Computed values

tetragonal Rh2NpGe2 (I4/mmm) was studied in rVV10, where its computed band gap equals 0.00 eV. Within HSE06+D3, CO2 (Pnma) (at 3 GPa) is found to have a lowest optical phonon at the zone centre (negative if imaginary) of 55.29 cm⁻¹. trigonal Ti2WTa3C6 (P-3m1) (uniaxial strain ∥ [11-20]: +1%, transverse dimensions constant) was studied in r2SCAN meta-GGA, where its mean distance to the nearest neighbour equals 2.194 Å, its shortest distance from Ti to its first shell of neighbours equals 2.189 Å and its longest distance from Ti to its first shell of neighbours equals 2.214 Å. SbGaF6 (R-3) was studied in SevenNet-l3i5 (machine-learned potential), where its shear modulus (Hill average) equals 21.00 GPa, its Young's modulus (Hill average) equals 44.91 GPa, its elastic constant C11 equals 40.59 GPa, its elastic constant C12 equals -10.94 GPa, its elastic constant C13 equals 16.31 GPa and its elastic constant C33 equals 55.45 GPa. Pb3ZrTi2O9 (P4/mmm) (at 6 GPa) was studied in r2SCAN meta-GGA, where its lattice constant a equals 3.993 Å, its lattice constant c equals 11.86 Å, its density equals 8.364 g/cm³, its mean distance to the nearest neighbour equals 2.117 Å, its shortest distance from Zr to its first shell of neighbours equals 1.996 Å and its longest distance from Zr to its first shell of neighbours equals 2.108 Å. Within PET-OMat-S (machine-learned potential), tetragonal Ni5Pt2Fe7 (P4/mmm) is found to have a shear modulus (Hill average) of 91.31 GPa, a Young's modulus (Hill average) of 230.0 GPa, an elastic constant C11 of 322.0 GPa, an elastic constant C12 of 27.39 GPa, an elastic constant C13 of 120.1 GPa and an elastic constant C33 of 259.2 GPa. Cs6TaNbSe8 (P-43m) was studied in DFT (PBEsol), where its hole mass (harmonic mean over directions) equals 1.541 m_e, its elastic constant C11 equals 34.19 GPa, its elastic constant C12 equals 2.80 GPa, its elastic constant C44 equals -4.86 GPa and its median energy of the optical transitions equals 5.363 eV. rhombohedral LaFBr2 (R3m) (lattice fixed to that of LaFI2) was studied in DFT-LDA, where its computed smallest direct gap equals 3.669 eV. La4SnSbTe2 (P2/m) was studied in BEEF-vdW, where its energy of formation equals -1.33 eV/atom. Within HSE06 hybrid DFT, Ba2ZnSeO6 (Fm-3m) (-1.2% uniaxial strain along [001]) is found to have a computed smallest direct gap of 1.426 eV, an energy relative to the unstrained cell of 0.413 meV/atom and a uniaxial stress, positive in tension of -0.831 GPa. Within HLE17, tetragonal HfPbN2 (P4/nmm) (lattice fixed to that of BaHfN2) is found to have a computed band gap of 1.10 eV. Within GFN1-xTB (tight binding), Ti3S4SeTe (P3m1) (remark: doubtful: it relaxed to a cell whose proportions differ from the given one's by over 8%) is found to have a volume of 17.9 Å³/atom. Within HSE06 hybrid DFT, orthorhombic VInO4 (Cmcm) (biaxial ε∥ = +3%, (001) plane) (remark: doubtful) is found to have a hole mass (harmonic mean over directions) of 1.945 m_e. monoclinic Ni3Pd7 (C2/m) was studied in MACE-MPA-0 (machine-learned potential), where its volume equals 14.2 Å³/atom. tetragonal CoAg (P4/mmm) was studied in DFT (PBEsol), where its density equals 10.14 g/cm³, its mean distance to the nearest neighbour equals 2.635 Å, its lattice constant a equals 2.635 Å, its lattice constant c equals 3.932 Å and its mean distance from the Co site to its 12 nearest neighbours equals 2.684 Å. monoclinic Al2GaIn5N2P6 (Cm) (ε_[001] = -2%, uniaxial) was studied in r2SCAN meta-GGA, where its computed band gap equals 0.00 eV. Within mBJ, rhombohedral ZrV2MgO6 (R3) (in the ferromagnetic phase) is found to have a net moment of 0.40 μB/atom. Within PBEsol+DMFT, trigonal VRe2S4Te2 (P3m1) is found to have a largest lasting moment of a d shell in the paramagnet of 0.794 μB, a largest instantaneous moment of a d shell of 2.036 μB and a mass enhancement of the quasiparticles of 1.322. tetragonal NiPd2Mn2Co3 (P-4m2) was studied in DFT (PBEsol) (remark: doubtful), where its spin polarisation near the Fermi level equals -28.53 %. Within MS0, rhombohedral V2Ti2C3 (R3m) (3 GPa) is found to have a volume of 10.5 Å³/atom. trigonal Hg3Cd3Se5Te (P3m1) was studied in Stillinger-Weber (force field), where its lowest optical phonon at the zone centre (negative if imaginary) equals 24.89 cm⁻¹. Within HSE06 hybrid DFT, Hf2GaC (R3m) is found to have a lowest optical phonon at the zone centre (negative if imaginary) of 100.2 cm⁻¹. tetragonal Al3CuCo2 (P4/mmm) was studied in HSE06 hybrid DFT, where its computed band gap equals 0.00 eV. Within DFT (PBEsol), monoclinic Hg4Cd2S3Se3 (Cm) (biaxial ε∥ = -1.6%, (100) plane) is found to have a volume of 26.7 Å³/atom. Within ωB97X, BaCaMnO4 (Fmm2) is found to have a net moment of 0.00 μB/atom. Within mBEEF, orthorhombic Sc4SbS2 (Cmcm) is found to have a density of states within about 0.4 eV of the Fermi level of 0.532 states/eV per atom. Within EAM (force field), tetragonal Ni2Mo2W (I4mm) (ε_[001] = -2.4%, uniaxial) (remark: doubtful: it relaxed to a cell whose proportions differ from the given one's by over 8%) is found to have a volume of 14.1 Å³/atom. When V3Se4 (C2/m) is measured, the volume is 18.24 Å³/atom (diffraction). triclinic V3Se4 (P-1) was studied in r2SCAN meta-GGA (remark: doubtful: it relaxed to a cell whose proportions differ from the given one's by over 8%), where its volume equals 19.6 Å³/atom. Within DFT-LDA, rhombohedral ZrTeFI (R3m) is found to have an energy of formation of -1.91 eV/atom. monoclinic ordered HfS1.5Se0.5 (C2/m) was studied in PET-MAD-S 1.6+D3(BJ) (machine-learned potential), where its volume equals 23.6 Å³/atom. Within MACE-MPA-0 (machine-learned potential), tetragonal ZrBi2Li2O4Se2 (I4/mmm) (remark: doubtful: it includes the strain energy of another functional's geometry) is found to have an energy of formation of -1.71 eV/atom. Within optPBE-vdW, Ge3PO4F3 (R3) is found to have an energy of formation of -2.04 eV/atom.